1. triclinic ZnSnSiO₅ [P-1, #2]: r²SCAN+rVV10 atomic volume 12 Å^3/atom
2. rhombohedral LiMnP [R-3m, #166]: r2SCAN meta-GGA atomic volume 16 Å^3/atom
3. Hf2ZrN4 [C2/m]: r2SCAN meta-GGA ΔHf -1.8 eV atom⁻¹
4. tetragonal MnPtO₄ [I4₁md, #109]: BEEF-vdW crystallographic density Dx 8.29 g/cm3, density of states at the Fermi energy 0.23 per eV per atom
5. monoclinic InTi₄N₅ [P2/m, #10]: r2SCAN meta-GGA atomic volume 12 Å^3/atom
6. TaIr2 [Immm], no spin: r2SCAN meta-GGA ΔHf -0.5 eV atom⁻¹
7. tetragonal GaTi₃O₆ [I-42d, #122]: r²SCAN+U largest atom-resolved magnetic moment 0.66 μB, saturation magnetic polarisation Js 0.00 T, energy of the lowest non-ferromagnetic order relative to the ferromagnetic state -43 meV per magnetic atom
8. orthorhombic Nb₂Rh₂B₃ [Pca2₁, #29]: r2SCAN meta-GGA crystallographic density Dx 8.83 g/cm3, energy relative to the most stable decomposition products 61 meV per atom, cohesive energy per atom 6.67 eV atom⁻¹, density of states at the Fermi energy 0.36 per eV per atom
9. ice VIII (H2O) [I41/amd]: r²SCAN0 calculated E_gap 8.7 eV [expt.: H2O (ice, P63/mmc): optical gap = 7.4 eV (ultraviolet absorption edge)]
10. cubic Sc₂W [Fd-3m, #227]: r2SCAN meta-GGA (remark: the magnetic order is undecided) magnetic moment 0.0 μB/atom
11. Cr2RuS5 [P21/c]: r²SCAN+rVV10 largest atom-resolved magnetic moment 2.54 μB, saturation magnetic polarisation Js 0.00 T, energy of the lowest non-ferromagnetic order relative to the ferromagnetic state -10 meV per magnetic atom
12. orthorhombic CsRbKAuPb₃Sn [Pmn2₁, #31]: G0W0 from r²SCAN (with r²SCAN's spin-orbit coupling added) calculated Eg^dir (G0W0+SOC) 1.14 eV, calculated G0W0+SOC direct–fundamental gap difference 0.07 eV
13. hexagonal Fe₄GeO₈ [P-6m2, #187]: r²SCAN+U energy lowering from the trial's own spin structure to the most stable one found, whether collinear or non-collinear 18.8 meV per magnetic atom, energy lowering due to spin noncollinearity with the structure frozen 22.5 meV per magnetic atom, angle between the nearest non-collinear spins 120 degrees, noncollinear stabilization energy relative to the most stable collinear configuration 18.8 meV per magnetic atom, energy gain of noncoplanar order over the lowest coplanar or collinear state 0.0 meV per magnetic atom, energy of the FM state above the lowest magnetic order (collinear or noncollinear) 245 meV per magnetic atom
14. Cu2FeAlO5 [P-1]: r²SCAN+U atomic volume 10 Å^3/atom
15. hexagonal LiCa₂Mn₂P₃ [P6₃/mmc, #194]: r2SCAN meta-GGA elastic shear modulus 46 GPa, Young modulus 111 GPa
16. tetragonal Tb₂FeGa₈ [P4/mmm, #123]: r2SCAN meta-GGA elastic shear modulus 52 GPa, Young modulus 127 GPa
17. monoclinic CaMnZnP₂ [P2/m, #10], (100) face: r2SCAN meta-GGA surface energy per unit area 0.8 J/m^2
18. LaSc2N3 [Immm]: r2SCAN meta-GGA magnetic moment 0.0 μB/atom
19. tetragonal Ni₂AlSi [P4/mmm, #123]: r2SCAN meta-GGA ΔHf -0.5 eV atom⁻¹
20. Al2Ge2O7 [P2/m]: HSE06 hybrid DFT calculated E_gap 4.6 eV
21. orthorhombic CoGa₂Al [Cmcm, #63]: r2SCAN meta-GGA ΔHf -0.2 eV atom⁻¹
22. CuBS2 [C222], (101) surface: r2SCAN meta-GGA surface energy per unit area 0.3 J/m^2
23. orthorhombic K₂ZnSn [Cmcm, #63]: r2SCAN meta-GGA atomic volume 35 Å^3/atom
24. tetragonal Cs₂Mn₄BeP₄ [P-4m2, #115]: r²SCAN+rVV10 calculated E_gap 0.0 eV
25. tetragonal Ag₂InGaSe₄ [I-4, #82]: HSE06 hybrid DFT calculated E_gap 1.2 eV [expt.: AgGa0.5In0.5Se2 (alloy, I-42d): band gap = 1.4 eV (optical transmission edge)]
26. rhombohedral GeSb₂Se₅ [R-3m, #166]: r²SCAN+rVV10 magnetic moment 0.0 μB/atom
27. triclinic Bi₂WTe₅ [P-1, #2]: r²SCAN+rVV10 ΔHf -0.2 eV atom⁻¹
28. BiInS2 [P21/m]: HSE06 with spin-orbit coupling calculated E_gap 0.0 eV
29. orthorhombic K₂TiO₂S [Cmcm, #63]: r²SCAN+rVV10 elastic shear modulus 26.5 GPa, Young modulus 66.2 GPa
30. orthorhombic Ni₂Au [Immm, #71]: r2SCAN meta-GGA calculated E_gap 0.0 eV
31. monoclinic MgSi₅ [P2₁/m, #11]: r2SCAN meta-GGA ΔHf 0.0 eV atom⁻¹
32. La5Sb4P [R-3m]: r²SCAN+rVV10 crystallographic density Dx 6.05 g/cm3, energy relative to the most stable decomposition products 20 meV per atom, cohesive energy per atom 5.15 eV atom⁻¹, density of states at the Fermi energy 0.08 per eV per atom